Calculated properties

[PET-OMAD-S (machine-learned potential)] β-plumbic oxide (remark: without LO-TO splitting): highest phonon wavenumber at q = 0 (without LO–TO splitting) = 597 cm^-1; vs measured: highest zone-centre phonon 653 cm⁻¹ (Raman)
[DFT-r2SCAN] ScIn3Ga2N6 (P3m1) (remark: without LO-TO splitting): highest phonon wavenumber at q = 0 (without LO–TO splitting) = 696 cm^-1